Simulation summary

[MACE-MPA-0+D3(BJ) (machine-learned potential)] W3MoS3Se5 (space group P3m1, No. 156), I-for-Se substitution (site 4 of 5), 1 in every 15 substituted: substitution energy = 0.99 eV
[PBE] alpha-quartz GeO2 (space group P3121), (0001) surface, 13.4 Å film: surface energy = 0.48 J/m2
[r²SCAN] Mg3ZnF8 (space group Immm, No. 71): mean distance from Zn to its 6 nearest neighbours = 2.029 Å
[PBEsol] blue gold (AuIn2) (remark: doubtful): density of states within about 0.4 eV of the Fermi level = 0.316 states/eV per atom
[r²SCAN] TaWC (space group P3m1, No. 156): calculated band gap = 0.00 eV
[r²SCAN] Fe4HfMnO8 (space group F-43m, No. 216) (remark: not the ground state): density of states within about 0.4 eV of the Fermi level = 0.565 states/eV per atom, spin polarisation near the Fermi level = -68.37 %, largest spin moment on one atom = 4.455 μB
[PBE] WMoO6 (space group Pm, No. 6) (remark: doubtful): hole mass (harmonic mean over directions) = 1.763 m_e
[LDA] Hf4TiS10 (space group C2/m), sheet, 1 layer (remark: doubtful: it includes the strain energy of another functional's geometry): formation energy = -1.67 eV/atom
[PBEsol] Ru2FeSn (space group Fm-3m), neutral Ru vacancy, 32-atom cell, from the pure elements: formation energy = 0.51 eV
[PBE] Ta2NbC3 (space group P-3m1, No. 164), W-for-Nb substitution, 1 in every 4 substituted: substitution energy = 1.63 eV
[r²SCAN] α-NaH2N (space group Fddd): lattice constant a = 7.794 Å, lattice constant b = 9.001 Å, lattice constant c = 10.13 Å [measured: a = 8.061, b = 8.949, c = 10.456 Å (diffraction, on the paper's own axes)]
[PBE] ZnIn2Se4 (space group I-4): volume = 28.4 Å³/atom [measured: volume = 26.60 Å³/atom (diffraction)]
[r²SCAN] LiBC (space group P63/mmc), (11-20) surface, 6.9 Å film: ionization potential = 4.60 eV
[AM05] L11 NiCu (space group R-3m), (10-10) surface, 5.0 Å film (remark: doubtful: it includes the strain energy of another functional's geometry): surface energy = 2.68 J/m2
[r²SCAN] Zr3Ti2VC6(010) slab (space group C2/m, No. 12), film thickness 9.6 Å: density of states within about 0.2 eV of the Fermi level = 0.302 states/eV per atom
[r²SCAN] WGeSi(100) slab (space group Ibam, No. 72), film thickness 8.0 Å: density of states within about 0.2 eV of the Fermi level = 0.580 states/eV per atom
[PBE] RuFe2(001) slab (space group Fmmm, No. 69), film thickness 18.7 Å: surface energy = 2.51 J/m2
[MACE-MPA-0 (machine-learned potential)] Al2AsSb (space group P-4m2, No. 115), Sn-for-As substitution, 1 in every 8 substituted: substitution energy = 1.34 eV
[SevenNet-0 (machine-learned potential)] BaSrZr2O6 (space group I-42m), (100) surface, 11.6 Å film: surface energy = 1.01 J/m2
[r²SCAN] LaRh3B (space group Pm-3m, No. 221), O-for-B substitution, with 14.3% oxygen (remark: doubtful): density of states within about 0.4 eV of the Fermi level = 0.563 states/eV per atom
[PBE] TiMoN2 (space group P-6m2), (11-20) surface, 7.2 Å film: work function = 4.04 eV
[r²SCAN] Sr2ZnMoO6 (space group I4/m, No. 87): lattice constant a = 5.562 Å, lattice constant c = 8.019 Å [measured: a = 5.587, c = 7.986 Å (diffraction)]
[PBEsol] Ta2Ga3 (space group P4/m, No. 83): bulk modulus = 160 GPa
[LDA] In2GaAlP3Sb (space group Pmm2) (remark: doubtful: it includes the strain energy of another functional's geometry): energy of mixing from Ga3AlP3Sb and In3AlP3Sb in the Pmm2 structure = 3.731 meV/atom
[HSE06] InSb(110) slab, film thickness 6.9 Å: ionization potential = 4.92 eV [measured: ionisation energy = 4.77 eV (single crystal, (110) face, 300 K, p-type, 5e14 cm-3, photoelectric emission)]
[PBE0@PBE] InBr (space group Cmcm, No. 63), two-dimensional structure, number of layers: 3: ionization potential = 5.07 eV
[PBE] TaP (space group Fdd2, No. 43): highest zone-centre vibration of the computed cell = 406.7 cm⁻¹
[LDA] AuCrO2 (space group C2/m), neutral Cr vacancy, 32-atom cell: net spin moment of the cell = 2.024 μB, largest spin moment on one atom = 2.177 μB
[PBE+D3(BJ)] Si3GeC2O4 (space group C2, No. 5) (remark: doubtful): electron effective mass = 0.66 m_e
[PBEsol] V4GaS8 (space group F-43m), (001) surface, 4.8 Å film: electron affinity = 5.21 eV
[r2SCAN+rVV10] Sn2BiSb3Te8 (space group Pm), sheet, 2 layers: electron affinity = 4.28 eV
[PBE] CuAl2-type CrSb2 (space group I4/mcm, No. 140): density of states within about 0.2 eV of the Fermi level = 0.541 states/eV per atom, spin polarisation near the Fermi level = 34.80 %, largest spin moment on one atom = 2.084 μB [measured: CrSb2 (marcasite, Pnnm): ordered moment = 1.94 μB (for Cr, neutron diffraction)]